## stishovite (SiO2) (P42/mnm), (110) surface, 11.8 Å film
PBE+D3(BJ) results
remark: doubtful: it includes the strain energy of another functional's geometry
surface energy per unit area: 1.70 J/m^2
measured: SiO2 (phase not stated): mean surface energy 0.2577 J/m² (powder, filler surface in air, sum of dispersion and polar components, gravimetric wetting measurement)

## WMo3Se2Te6 (Pm, No. 6)
rev-vdW-DF2 results
lattice parameter a: 6.015 angstrom
b: 3.477 angstrom
lattice parameter c: 13.89 angstrom
mass density: 7.974 g/cc
mean nearest-neighbour distance: 2.639 angstrom
angle β between the conventional lattice vectors a and c: 90.02 degrees

## ZnAl2O4 spinel (Fd-3m), neutral Zn-on-Al antisite, 28-atom cell
DFT (PBEsol) results
mean outward displacement of first-shell atoms from the defect site: 0.107 angstrom
max. displacement of host atoms: 0.124 angstrom

## lithium tantalum niobium oxide (Li2TaNbO6) (Amm2, No. 38), (010)-oriented surface, 13.1 Å film
HSE06@PBE results
ionisation energy: 8.87 eV

## ZnPb (Pm-3m), neutral Zn vacancy, 32-atom cell, Pb-rich
MACE-MPA-0 (machine-learned potential) results
E_form: 0.07 eV

## rhenium cobalt phosphide (ReCoP) (Pnma, No. 62), (010)-oriented surface, 7.6 Å film
DFT (PBE) results
mean nearest-neighbour distance: 2.251 angstrom
distance between the top and bottom atomic planes of the slab: 5.875 angstrom
shortest interatomic contact: 2.183 angstrom

## Mg-Sc compound Mg2Sc (P6_3/mmc, No. 194), Al-for-Mg substitution (Al_{Mg}), 25% Al
DFT (r2SCAN) results
lattice parameter a: 3.209 angstrom
lattice parameter c: 15.10 angstrom
mean dopant-site bond length (CN = 12): 3.082 angstrom
volumetric strain based on volume per atom: -5.267 %

## Co (Fm-3m)
optB88-vdW results
density of states N(E) averaged over approximately E_F ± 0.4 eV: 1.194 states/eV per atom
spin polarization near the Fermi level: -63.98 %
arithmetic mean of the Voigt and Reuss shear moduli: 96.75 GPa
Young's modulus (Voigt–Reuss–Hill average): 251.6 GPa
C11: 286.4 GPa
C12: 171.3 GPa
measured: Young's modulus 199.7 GPa (β (fcc), 298 K), C11 225 GPa (298 K), C12 160 GPa (298 K); Co (hcp, P63/mmc): shear modulus 76.4 GPa

## wurtzite SnC, Sb-for-Sn substitution (Sb_{Sn}), 1 in 18
DFT (PBEsol) results
substitutional energy: 1.76 eV

## YScN2 (P4/mmm), (110) surface, 9.4 Å film
DFT (PBEsol) results
electron affinity: 3.17 eV

## Ti2CN (Pmmn, No. 59)
r²SCAN+rVV10 results
density of states N(E) averaged over approximately E_F ± 0.4 eV: 0.281 states/eV per atom

## SrPbTiSnO6 (F-43m)
DFT (PBE) results
largest normal-mode wavenumber at the simulation cell's Brillouin-zone center: 776.3 1/cm